{"formula": "SnSiGe₂", "sg": "Cm", "case": "(001) in-plane biaxial strain of +2%", "xc": "r²SCAN", "unit-cell parameter a [angstrom]": 13.90, "b lattice parameter [angstrom]": 4.197, "cell parameter along the c axis [angstrom]": 7.083, "ρ [g/cm3]": 4.776, "average nearest-neighbour interatomic distance [angstrom]": 2.479, "shortest bond length from Si to its first coordination sphere [angstrom]": 2.400}
{"formula": "InAl₂P₃", "sg": "P3m1", "case": "(0001) in-plane biaxial strain of -2.4%", "xc": "GFN1-xTB (tight binding)", "volume [Å³/atom]": 22.4}
{"formula": "WO₂", "sg": "P4₂/mnm", "case": "lattice parameters set to GeO₂ values", "xc": "PBEsol", "mean density of states in a window of roughly ±0.2 eV centred on E_F [states/eV per atom]": 0.517}
{"formula": "Hg₂SSe", "sg": "R3m", "xc": "MACE-MPA-0 (machine-learned potential)", "lowest optical phonon frequency at Γ (imaginary shown as negative) [cm^-1]": 22.68}
{"formula": "PbCdSSe", "sg": "P4/mmm", "xc": "MACE-MPA-0 (machine-learned potential)", "elastic constant C44 [GPa]": 18.50, "isotropic Poisson ratio (VRH)": 0.288, "isotropic aggregate V_P [km s⁻¹]": 3.433, "isotropic aggregate V_S [km s⁻¹]": 1.872, "Debye temperature from elastic constants [K]": 210.9}
{"formula": "PbGe₃Se₄", "sg": "Pm", "xc": "HSE06@PBE", "theoretical bandgap energy [eV]": 1.11}
{"formula": "Sc₄Ga₃BN₈", "sg": "Pm", "case": "6 GPa", "xc": "GLLB-SC", "theoretical bandgap energy [eV]": 3.64}
{"formula": "PdS₂", "sg": "P6₃/mmc", "xc": "PET-MAD-S 1.6 (machine-learned potential)", "remark": "doubtful: it includes the strain energy of another functional's geometry", "relative energy E_rel (reference: Pbca structure) [meV per atom]": 476.4}
{"formula": "Sb₂SSeTe", "sg": "R3m", "case": "(0001) biaxial strain, ε_∥ = +1.5%, ε_⊥ = 0", "xc": "PBE+D3(BJ)", "remark": "without LO-TO splitting", "highest Γ-point phonon frequency [cm^-1]": 222}
{"formula": "HgZn₇Te₈", "sg": "Pm", "case": "(010) in-plane biaxial strain of +1.5%", "xc": "PBEsol", "hole effective mass (harmonic mean over directions) [m_0]": 0.157, "strain energy [meV per atom]": 3.484, "mean in-plane normal stress in the tension-positive convention [GPa]": 1.353}
{"formula": "ZnTa₂O₆", "sg": "C2/m", "case": "20 GPa", "measured": "ZnTa2O6 (Pbcn) at ambient pressure: volume = 11.32 Å³/atom (diffraction)", "xc": "CHGNet 0.3.0+D3(BJ) (machine-learned potential)", "volume [Å³/atom]": 10.5}
{"formula": "TiO₂", "sg": "P6₃/mmc", "measured": "TiO2 (anatase, I41/amd): electron mass = 1 m_e (smallest effective mass, slightly oxygen-deficient)", "xc": "r²SCAN", "average electron effective mass [m_0]": 1.03}
{"formula": "Tl₃NbSe₄", "sg": "I4̄3m", "xc": "PBE", "static dielectric constant": 22.6}
{"formula": "YLiH₂F₂", "sg": "R3m", "xc": "GW (G0W0@PBE)", "theoretical bandgap energy [eV]": 6.33}
{"formula": "Zr₂MnCoSe₂", "sg": "R3m", "case": "(0001) in-plane biaxial strain of -2%", "xc": "PBE", "remark": "doubtful", "mean density of states in a window of roughly ±0.2 eV centred on E_F [states/eV per atom]": 0.047}
{"formula": "Cr₂AlNbSe₆", "sg": "R3", "xc": "PBEsol", "ρ [g/cm3]": 5.917, "average nearest-neighbour interatomic distance [angstrom]": 2.495, "unit-cell parameter a [angstrom]": 6.355, "cell parameter along the c axis [angstrom]": 16.79, "⟨d⟩ from the Se site to its 4 NNs [angstrom]": 2.541}
{"formula": "Mg₂CdZn₂Te₅", "sg": "Imm2", "case": "(010) in-plane biaxial strain of -0.75%", "xc": "PBE0+D3(BJ)-ATM", "theoretical minimum direct band gap [eV]": 3.028}
{"formula": "SnSi₇C₈", "sg": "Pm", "case": "under +2.25% shear between [010] and [001]", "xc": "PBE", "remark": "without LO-TO splitting", "highest Γ-point phonon frequency [cm^-1]": 896}
{"formula": "BaPbNb₂O₆", "sg": "P4/mmm", "xc": "MACE-MPA-0 (machine-learned potential)", "elastic constant C44 [GPa]": 41.14, "isotropic Poisson ratio (VRH)": 0.348, "isotropic aggregate V_P [km s⁻¹]": 5.751, "isotropic aggregate V_S [km s⁻¹]": 2.777, "Debye temperature from elastic constants [K]": 384.1}
{"formula": "6H-SiC", "measured": "volume = 10.36 Å³/atom (6-layer polytype, diffraction)", "xc": "PBE", "volume [Å³/atom]": 10.5}
{"formula": "InAlN₂", "sg": "P3m1", "case": "ε = +1.5% along [0001], all other strain components zero", "measured": "Al0.5In0.5N (alloy, wurtzite, P63mc): optical gap = 2.56 eV (film, sputtered on sapphire, degenerate n-type 10^20-10^21 cm-3, Burstein-Moss shifted)", "xc": "GW (G0W0@PBE)", "theoretical minimum direct band gap [eV]": 1.609}
{"formula": "Ga₂Al₃Sb₅", "sg": "Imm2", "case": "(100) in-plane biaxial strain of -2.25%", "xc": "r²SCAN", "remark": "doubtful", "average electron effective mass [m_0]": 0.17}
{"formula": "MgCd", "sg": "Pm-3m", "measured": "MgCd (Pmma): volume = 21.31 Å³/atom (diffraction)", "xc": "PET-OMat-S (machine-learned potential)", "volume [Å³/atom]": 21.7}
{"formula": "InAlO₃", "sg": "Pm3̄m", "case": "9 GPa", "xc": "PBE", "mean density of states in a window of roughly ±0.2 eV centred on E_F [states/eV per atom]": 0.227}